Calculations on marcasite-type RuAs2 [Pnnm] with PBEsol yield a cell volume per atom of 16.6 A^3/atom. Experiment gives it a volume of 16.61 Å³/atom (diffraction).

With PET-OMAD-S (machine-learned potential), we obtain for the (100) surface of Ta3Ga2 [P4/mbm] (6.9 Å film) a surface energy per unit area of 2.78 J/m2.